{"compound": "(1 0 0)-oriented BaMgGa3 surface", "space_group": "#119", "system": "slab thickness = 6.8 Å", "method": "PET-OMAD-S (machine-learned potential)", "E_surf [J/m²]": 0.72}
{"compound": "Pd2AgAuSb8", "space_group": "#139", "method": "rMS-RPBEl", "volume [Å³ per atom]": 24.9}
{"compound": "LaAuAs", "space_group": "#156", "method": "r2SCAN", "average DOS within approximately ±0.2 eV of the Fermi level [states/eV per atom]": 0.609, "mean carrier speed at the Fermi energy [10⁵ m/s]": 3.837}
{"compound": "(0 0 1)-oriented HfGe surface", "space_group": "#225", "system": "slab thickness = 16.1 Å", "method": "PBEsol", "average DOS within approximately ±0.2 eV of the Fermi level [states/eV per atom]": 0.223}
{"compound": "(0 0 1)-oriented Sc2SbSe surface", "space_group": "#62", "system": "slab thickness = 6.7 Å", "method": "optB88-vdW", "work function Φ [eV]": 2.44}
{"compound": "Sr2FeNbO6", "space_group": "P21/c", "method": "HSE12", "remark": "not the ground state", "theoretical largest eigenvalue gap in the neighborhood of the Fermi level [eV]": 3.503, "theoretical E_gap (HOMO-LUMO) [eV]": 3.503, "largest local magnetic moment (spin contribution) [μ_B]": 4.241, "observed": "Sr2FeNbO6 (cubic double perovskite, Fm-3m): band gap 2.06 eV"}
{"compound": "Ta3W4Mo", "space_group": "P4/mmm", "system": "(110) surface, 9.0 Å film", "method": "HSE06", "work function Φ [eV]": 4.83}
{"compound": "Sc3Co2In4", "space_group": "#174", "system": "Fe(Co) defect (6-fold site), 1-in-6 replacement", "method": "HSE06", "average DOS within approximately ±0.4 eV of the Fermi level [states/eV per atom]": 0.283, "spin polarisation of the electronic states near the Fermi level [%]": 2.09, "net spin magnetic moment per cell [μ_B]": 5.393, "largest local magnetic moment (spin contribution) [μ_B]": 2.966}
{"compound": "KMgAgS2", "space_group": "#13", "system": "neutral Xe(i) defect, supercell size: 40 atoms", "method": "HSE06", "theoretical largest eigenvalue gap in the neighborhood of the Fermi level [eV]": 3.303, "theoretical E_gap (HOMO-LUMO) [eV]": 3.303}
{"compound": "(11-20)-oriented VHfNbC3 surface", "space_group": "#156", "system": "slab thickness = 4.7 Å", "method": "HSE12s", "average DOS within approximately ±0.2 eV of the Fermi level [states/eV per atom]": 0.250}
{"compound": "Mg2Pd", "space_group": "#140", "method": "PET-OMat-S (machine-learned potential)", "remark": "without LO-TO splitting", "highest-frequency Γ mode without LO–TO splitting [cm-1]": 277}
{"compound": "Cs2AgFeCl6", "space_group": "Fm-3m", "method": "SCAN+rVV10", "remark": "not the ground state", "theoretical largest eigenvalue gap in the neighborhood of the Fermi level [eV]": 0.624, "theoretical E_gap (HOMO-LUMO) [eV]": 0.624, "observed": "band gap 1.6 eV (cubic double perovskite, UV-Vis diffuse reflectance)"}
{"compound": "Hf4GaSnN2", "space_group": "#187", "system": "neutral O(i) defect, 32-atom host supercell, chemical potentials taken from the elemental phases", "method": "r2SCAN", "E_f [eV]": -3.12}
{"compound": "MnCoFePt5Pd2Ni2", "space_group": "#6", "method": "r2SCAN", "magnetization M [μ_B/atom]": 1.09}
{"compound": "MgSnF6", "space_group": "R-3", "system": "Sb substituting for Sn, 1 in 4", "method": "HSE06", "remark": "doubtful: differences from other cells or methods may come from unequal k-meshes, smearings or other settings", "largest local magnetic moment (spin contribution) [μ_B]": 0.254}
{"compound": "CrSnO2", "space_group": "#194", "system": "neutral Va(Sn) defect, supercell size: 32 atoms", "method": "r2SCAN", "net spin magnetic moment per cell [μ_B]": 23.65, "largest local magnetic moment (spin contribution) [μ_B]": 2.619}
{"compound": "Fr8HfZrTe8", "space_group": "#38", "method": "vdW-DF2", "remark": "doubtful: it includes the strain energy of another functional's geometry", "formation energy referenced to the I-42m phases of Fr4HfTe4 and Fr4ZrTe4 [meV/atom]": 0.443}
{"compound": "(0 1 0)-oriented CdHg4ZnS6 surface", "space_group": "#8", "system": "slab thickness = 18.4 Å", "method": "PET-OMat-S (machine-learned potential)", "E_surf [J/m²]": 0.18}
{"compound": "CaAuAs", "space_group": "#186", "method": "HSE06", "theoretical E_gap (HOMO-LUMO) [eV]": 0.164}
{"compound": "GaS", "space_group": "#58", "system": "I(S) defect, 1-in-16 replacement", "method": "HSE06", "theoretical largest eigenvalue gap in the neighborhood of the Fermi level [eV]": 2.187, "theoretical E_gap (HOMO-LUMO) [eV]": 0.000, "observed": "undoped GaS (β): band gap 2.5 eV (indirect)"}
{"compound": "TiVCrMn", "space_group": "P4mm", "system": "(110) surface, 10.2 Å film", "method": "r2SCAN", "remark": "doubtful: the cells may be in different spin or electronic states, so their differences needn't come from the stated change", "slab thickness d between the centres of the outermost atoms [angstrom]": 8.404, "minimum interatomic distance [angstrom]": 2.360}
{"compound": "Sc4RuCu2Ga", "space_group": "#166", "system": "Si(Ga) defect, 1-in-4 replacement", "method": "HSE06", "average DOS within approximately ±0.4 eV of the Fermi level [states/eV per atom]": 0.467}
{"compound": "(0 0 1)-oriented TaIrSi surface", "space_group": "#62", "system": "slab thickness = 7.3 Å", "method": "r2SCAN", "work function Φ [eV]": 4.66}
{"compound": "KSrRhH6", "space_group": "#216", "method": "r2SCAN", "effective mass of electrons [m₀]": 0.60}
{"compound": "Zr6AuGa", "space_group": "#200", "system": "neutral Zr(Au) defect, 32-atom host supercell, chemical potentials taken from the elemental phases", "method": "r2SCAN", "E_f [eV]": 2.80}
{"compound": "(0 0 1)-oriented Co2Ag2Cu3 surface", "space_group": "#12", "system": "slab thickness = 11.8 Å", "method": "PBEsol+DMFT", "long-time d-shell moment in the paramagnet (maximum over sites) [μ_B]": 1.252, "max. instantaneous d moment [μ_B]": 1.712, "QP mass enhancement": 3.985}
{"compound": "FePdNi2N", "space_group": "#123", "system": "P(N) defect, 1-in-6 replacement", "method": "SevenNet-0 (machine-learned potential)", "ΔE_sub [eV]": -0.61}
{"compound": "Y2SiSe", "space_group": "#141", "method": "LDA", "remark": "doubtful: it includes the strain energy of another functional's geometry", "formation enthalpy [eV per atom]": -1.39}
{"compound": "(1 0 0)-oriented Fe2TlS2 surface", "space_group": "#139", "system": "slab thickness = 3.6 Å", "method": "r2SCAN", "work function Φ [eV]": 4.61}
{"compound": "CdHgC4N4S4", "space_group": "I-4", "system": "P substituting for S, 8.33% P", "method": "r2SCAN", "net spin magnetic moment per cell [μ_B]": 1, "largest local magnetic moment (spin contribution) [μ_B]": 0.227}
{"compound": "Fe3S8", "space_group": "#148", "system": "neutral Va(S) defect (4-fold site), 33-atom simulation cell, S-rich chemical potentials", "method": "PET-OMat-S (machine-learned potential)", "E_f [eV]": 2.92}
{"compound": "ScPt2Ag", "space_group": "#139", "system": "Ta(Sc) defect, 1-in-8 replacement", "method": "HSE06", "average DOS within approximately ±0.4 eV of the Fermi level [states/eV per atom]": 0.286}